DFT results

Within WC, a freestanding sheet of GeSb$_2$Se$_2$Te$_2$ (+1.5% uniaxial strain along the shortest lattice vector) (remark: doubtful) is found to have an E$_{vac}$ − E$_{CBM}$ of 5.30 eV.
rock-salt ScN (space group Fm$\bar{3}$m) was studied in GGA-PBEsol (remark: without LO-TO splitting), where its highest phonon wavenumber at q = 0 (without LO–TO splitting) equals 305 cm^-1. When ScN (Fm-3m) is measured, the highest zone-centre phonon is 340.7 cm⁻¹ (film, spectroscopic ellipsometry).
the zirconium chloride ZrCl$_4$ (space group P2/c) (P = 6 GPa) was studied in PBE+D3(BJ), where its average electron effective mass equals 1.20 m_0.
A freestanding sheet of GeS (-0.5% in-plane biaxial strain) was studied in GGA-PBE (remark: without LO-TO splitting), where its highest phonon wavenumber at q = 0 (without LO–TO splitting) equals 333 cm^-1.